DFT-PBE gives ScY2AlN4 (P-42m, tetragonal) a calculated bandgap energy of 0.92 eV. SCAN gives WHfS2Se2 (P3m1, trigonal) (constrained to the WMoS2Se2 lattice) a calculated bandgap energy of 0.00 eV. DFT-PBEsol gives a nanosheet of Hf2Se3S a calculated bandgap energy of 0.47 eV. DFT-PBE gives YAlO3 (R32) a calculated bandgap energy of 4.54 eV. hybrid DFT (HSE06) gives Cs2Ge2Cl3Br3 (P-4m2) (at 2 GPa) a calculated bandgap energy of 0.99 eV. DFT-PBEsol gives NaSi (C2/c, monoclinic) ((001) biaxial strain, ε = +1.6%) a calculated bandgap energy of 1.10 eV. HSE06@PBE predicts that K2NaGaP2 (Ibam, orthorhombic) (ε_[010] = -1.5%, uniaxial) has a calculated bandgap energy of 2.05 eV. When unstrained BiMnO3 (monoclinic distorted perovskite, C2/c) is measured, the band gap is 0.9 eV (powder, soft X-ray emission and absorption). DFT-PBE predicts that BiMnO3 (R3m, rhombohedral) ((11-20) biaxial strain, ε = -2%) has a calculated bandgap energy of 0.00 eV. In experiments on unstrained SnPbO3 (Fd-3m), the band gap is 2.8 eV (powder, UV-vis diffuse reflectance). AM05 gives SnPbO3 (Amm2, orthorhombic) ((001) biaxial strain, ε = -3.6%) a calculated bandgap energy of 0.89 eV. When InGaP2 (phase not stated) is measured, the band gap is 1.83 eV (p-type layer in tandem cell). HSE06@PBE gives InGaP2 (P3m1, trigonal) ((0001) in-plane biaxial strain of +1.6%, no out-of-plane cell relaxation) a calculated bandgap energy of 1.21 eV. GW (G0W0@PBE) gives PbSiC2 (P3m1, trigonal) a calculated bandgap energy of 0.80 eV. As measured, NiMn (L1_0, P4/mmm) at ambient pressure has a band gap of 0 eV (a metal, no gap). DFT-PBE gives B2 NiMn (Pm-3m, cubic) (under 16 GPa) a calculated bandgap energy of 0.00 eV. DFT-PBEsol predicts that Mo2AlC MAX phase has a calculated bandgap energy of 0.00 eV. r2SCAN+rVV10 gives TiTaSi2 (P-6m2, hexagonal) a calculated bandgap energy of 0.00 eV. As measured, Ga0.6In0.4P (alloy, F-43m) has an optical gap of 1.85 eV (approximate, 3.5-4 nm film made by ion implantation on GaP(111), optical absorption). PBE+D3 gives In2Ga3P5 (C2, monoclinic) (constrained to the In2Ga3As5 lattice) a calculated bandgap energy of 0.29 eV. revTPSS predicts that LiCr3O8 (Pnnm) (no spin) has a calculated bandgap energy of 0.00 eV. Measurements on Ba2ZrTiO6 (alloy, Pm-3m) find a band gap of 3.3 eV (diffuse reflectance). hybrid DFT (HSE06) predicts that Ba2ZrTiO6 (P4mm) has a calculated bandgap energy of 3.89 eV. DFT (r2SCAN) gives HfWTi2O8 (Imm2) (-1.6% uniaxial strain along [010]) a calculated bandgap energy of 0.00 eV. As measured, Mg0.5Zn0.5O (alloy) has a band gap of 4.5 eV (film, metastable solid solution). GW (G0W0@PBE) predicts that MgZnO2 (P-4m2) (+2.4% biaxial strain in the (100) plane, other dimensions held) has a calculated bandgap energy of 3.29 eV. HSE06@PBE gives In2AlN3 (P-3m1) (+2.4% uniaxial strain along [11-20], other dimensions held) a calculated bandgap energy of 1.70 eV. B3LYP gives GeSi2O6 (C222, orthorhombic) a calculated bandgap energy of 6.55 eV. hybrid DFT (HSE06) gives HfSn3O8 (Pmmm) (at 6 GPa) a calculated bandgap energy of 2.59 eV. DFT-PBE predicts that NbZrSnO6 (P3m1) has a calculated bandgap energy of 0.00 eV. HSE06@PBE predicts that Rb2TaNbO6 (Pmm2) has a calculated bandgap energy of 4.12 eV. DFT-PBEsol predicts that SrFe2HfO6 (R32, rhombohedral) has a calculated bandgap energy of 0.00 eV. DFT-PBEsol gives Li4NbO4 (I4/m) (at 16 GPa) a calculated bandgap energy of 0.00 eV. B3LYP predicts that Ba2AgAuBi2 (P-6m2, hexagonal) has a calculated bandgap energy of 0.00 eV. HSE06@PBE predicts that K3TaNb2O9 (P4mm, tetragonal) (ε_[110] = +3%, uniaxial) has a calculated bandgap energy of 3.36 eV. rSCAN gives a sheet of CaI2 a calculated bandgap energy of 4.36 eV. DFT (LDA) predicts that Al6PAs3Sb2 (Pmm2) (+2.4% uniaxial strain along [010], other dimensions held) has a calculated bandgap energy of 0.63 eV. As measured, unstrained Fe (phase not stated) has a band gap of 0 eV (a metal, no gap). DFT-PBE gives Fe (I4/mmm, tetragonal) ((001) biaxial strain, ε = +0.8%) a calculated bandgap energy of 0.00 eV. Experimentally, Mg (P63/mmc) has a band gap of 0 eV (a metal, no gap). DFT-PBEsol predicts that Mg (I4/mmm, tetragonal) has a calculated bandgap energy of 0.00 eV.